Relaxed structures from a DFT study of Ag on Sb's site in Sb2Se3 (Pnma)

They can include metastable forms and reference structures, such as a clean host or a free molecule. Learned potentials proposed many of the starting structures, and made any amorphous part.

A periodic cell (AgSb23Se36, charge -4), relaxed in DD-RSH-CAM:
60
Lattice="0 0 -11.609 0 -11.9659 0 -12.0115 0 0" pbc="T T T"
Sb -4.394 -9.097 -11.452
Sb -4.381 -0.91 -11.385
Se -10.372 -8.701 -11.108
Sb -4.133 -4.964 -11.086
Se -10.469 -5.024 -10.907
Se -10.375 -1.22 -10.795
Se -6.645 -8.977 -10.183
Se -6.615 -5.044 -10.184
Se -6.625 -1.056 -10.124
Sb -11.78 -3.134 -9.686
Se -3.537 -10.973 -9.495
Ag -11.906 -10.675 -9.52
Sb -11.597 -6.981 -9.442
Se -3.433 -6.974 -9.384
Se -3.49 -3.027 -9.375
Se -9.592 -10.989 -8.069
Sb -5.689 -10.94 -7.961
Se -9.443 -7.012 -8.003
Se -9.592 -2.989 -8.019
Sb -5.692 -2.986 -7.951
Sb -5.569 -6.969 -7.884
Se -0.618 -8.983 -7.329
Se -0.641 -5.039 -7.27
Se -0.711 -0.976 -7.218
Se -4.532 -0.976 -6.562
Se -4.503 -9.002 -6.502
Se -4.541 -4.97 -6.42
Sb -10.261 -9.058 -6.307
Sb -10.283 -0.943 -6.341
Sb -10.39 -4.923 -6.07
Sb -1.763 -2.785 -5.344
Se -7.488 -11.081 -5.229
Sb -1.783 -10.945 -5.16
Sb -1.772 -6.979 -5.202
Se -7.509 -3.04 -5.192
Se -7.538 -7.083 -5.144
Se -11.348 -10.923 -4.336
Se -11.366 -6.983 -4.32
Se -11.407 -3.009 -4.319
Sb -6.191 -1.068 -4
Sb -6.327 -9.076 -3.855
Sb -6.364 -5.064 -3.861
Se -2.52 -4.976 -3.504
Se -2.444 -0.972 -3.523
Se -2.475 -8.961 -3.433
Se -8.628 -8.973 -2.441
Se -8.473 -1.15 -2.433
Se -8.531 -5.013 -2.267
Sb -0.418 -4.923 -1.88
Sb -0.154 -8.845 -1.625
Se -5.384 -7.058 -1.631
Se -5.344 -3.02 -1.559
Se -5.342 -11.003 -1.511
Sb -11.416 -0.456 -1.477
Sb -8.803 -11.054 -0.76
Sb -7.728 -7.102 -0.462
Se -1.552 -6.934 -0.527
Se -1.539 -3.099 -0.475
Sb -7.71 -3.048 -0.488
Se -1.24 -10.866 -0.307

A periodic cell (AgSb23Se36, charge +1, atomic moments summing to 0.7 μB), relaxed in r2SCAN+rVV10 with forces of up to 0.10 eV/Å left:
60
Lattice="0 0 -11.609 0 -11.9659 0 -12.0115 0 0" pbc="T T T"
Sb -4.209 -8.951 -11.182
Sb -4.26 -4.959 -11.175
Sb -4.263 -0.97 -11.17
Se -10.431 -1.267 -11.062
Se -10.476 -5.09 -10.876
Se -10.339 -9.004 -10.646
Se -6.568 -8.966 -10.114
Se -6.629 -4.986 -10.087
Se -6.638 -1.006 -10.111
Ag -11.906 -11.261 -9.954
Sb -11.736 -3.033 -9.734
Sb -11.784 -6.98 -9.481
Se -3.441 -10.954 -9.362
Se -3.423 -6.97 -9.351
Se -3.448 -2.981 -9.359
Se -9.633 -10.323 -8.827
Se -9.536 -6.913 -7.974
Se -9.571 -3.014 -8.028
Sb -5.622 -10.925 -7.812
Sb -5.588 -6.938 -7.79
Sb -5.61 -2.972 -7.799
Se -0.733 -9.017 -7.295
Se -0.722 -0.873 -7.316
Se -0.675 -4.978 -7.176
Se -4.471 -8.957 -6.387
Se -4.45 -4.943 -6.384
Se -4.487 -0.948 -6.414
Sb -10.36 -8.912 -6.303
Sb -10.24 -4.975 -6.227
Sb -10.428 -1.14 -6.23
Sb -1.717 -6.98 -5.427
Sb -1.796 -10.994 -5.293
Sb -1.817 -2.933 -5.312
Se -7.623 -11.009 -5.228
Se -7.557 -7.005 -5.193
Se -7.554 -3.017 -5.184
Se -11.32 -2.87 -4.409
Se -11.324 -7.08 -4.346
Se -11.434 -10.96 -4.194
Sb -6.426 -9.023 -3.887
Sb -6.379 -1.002 -3.878
Sb -6.395 -5.006 -3.787
Se -2.525 -8.96 -3.468
Se -2.342 -4.952 -3.541
Se -2.522 -0.997 -3.452
Se -8.566 -8.983 -2.225
Se -8.567 -4.999 -2.227
Se -8.526 -0.988 -2.243
Sb -0.298 -9.052 -2.15
Sb -0.256 -1.034 -1.916
Sb -0.246 -5.022 -1.807
Se -5.34 -10.959 -1.492
Se -5.339 -6.974 -1.516
Se -5.346 -2.998 -1.507
Se -1.419 -6.989 -0.562
Se -1.534 -3.042 -0.584
Sb -7.712 -10.981 -0.454
Se -1.395 -11.017 -0.519
Sb -7.71 -6.994 -0.447
Sb -7.745 -2.97 -0.442
